Simulation summary

crystal & symmetry & system & method & volume [Å3/atom] & experiment \\
\hline
Rb2ZnGeSe4 & I-42m & - & BEEF-vdW & 31 & - \\
Ta$_{3}$W$_{2}$Mo$_{3}$ & Pmmm & biaxial ε$_{∥}$ = +1%, (001) plane & MACE-MPA-0 (machine-learned potential) & 17 & - \\
La2FeAlSe6 & Fm-3m & - & DFT-PBEsol & 22 & - \\
ordered Mg$_{0.8}$Zn$_{0.2}$Te & R3m & - & DFT-r2SCAN & 33 & - \\
C$_{4}$H$_{5}$N$_{3}$Se & P-1 & - & rVV10 & 11 & - \\
Ca$_{2}$CrNbO$_{6}$ & C2/m & - & DFT-PBEsol & 11 & - \\
NiAgPd$_{2}$In$_{2}$ & P3m1 & - & rMS-RPBEl & 16 & - \\
Hg$_{2}$Be$_{2}$SeTe$_{3}$ & P3m1 & - & PET-OMat-S (machine-learned potential) & 28 & - \\
Cs$_{2}$ZnSi & Cmcm & biaxial ε$_{∥}$ = -1%, (001) plane & BEEF-vdW & 40 & - \\
TiAu4 & I4/m & -2% biaxial strain in the (001) plane & r2SCAN+rVV10+SOC & 16 & - \\
Co$_{3}$Zn$_{2}$Pb & P-3m1 & - & DFT-PBEsol & 13 & - \\
Zr$_{4}$PbC$_{2}$Se & P-6m2 & - & DFT-HSE06 & 17 & - \\
V$_{2}$Mo$_{5}$ & C2/m & - & MACE-MPA-0 (machine-learned potential) & 15 & - \\
ordered ZrSi$_{0.5}$Ge$_{1.5}$ & C2 & - & DFT-r2SCAN & 18 & - \\
Pt$_{7}$Ag & Fm-3m & - & EAM (force field) & 15 & - \\
stannite-type Cu$_{2}$CdSiTe$_{4}$ & - & biaxial ε$_{∥}$ = +1.2%, (110) plane & PET-OMat-S (machine-learned potential) & 29 & - \\
GaAl$_{2}$BP$_{4}$ & Imm2 & - & DFT-r2SCAN & 18 & - \\
TiCoNi$_{2}$ & P4/mmm & - & DFT-r2SCAN & 11 & - \\
GeSiC$_{3}$ & Imm2 & - & PET-OMat-S (machine-learned potential) & 10 & - \\
sodium aurate (NaAuO$_{2}$) & Cmcm & uniaxial [010] strain of +3% & PET-OMat-S (machine-learned potential) & 16 & - \\
Ag2CdZn3Ga2S8 & P1 & at 2 GPa & SevenNet-l3i5+D3(BJ) (machine-learned potential) & 21 & - \\
MgZrPdZn & F-43m & - & DFT-r2SCAN & 17 & - \\
Li2SiS3 & Cmc21 & - & PET-MAD-S 1.6 (machine-learned potential) & 20 & - \\
Gd$_{3}$Ag$_{3}$Si$_{2}$Ge & P-62m & - & DFT-PBEsol & 20 & - \\
CrCo$_{4}$Ga$_{3}$ & P4/mmm & under 16 GPa & DFT-r2SCAN & 11 & - \\
Cs2SiF6 & Fm-3m & - & PET-MAD-S 1.6+D3(BJ) (machine-learned potential) & 19 & volume 19.52 Å³/atom (diffraction) \\
Nb$_{2}$W$_{2}$CN$_{2}$ & C2 & ordered Imm2 structure & DFT-r2SCAN & 12 & - \\
LaH$_{2}$I & R-3m & - & r2SCAN+D3(BJ) & 21 & - \\
Hg$_{3}$Sn$_{2}$S$_{2}$Te$_{3}$ & R3m & - & DFT-PBEsol & 25 & - \\
Ba2Pd4Zn3Ga & P-4m2 & - & DFT-r2SCAN & 21 & - \\
BaAgN & C2/c & - & DFT-PBEsol & 22 & - \\
pyrite-type palladium diselenide & - & under 15 GPa & vdW-DF-cx & 18 & PdSe2 (Pbca) at ambient pressure: volume 21.20 Å³/atom (diffraction) \\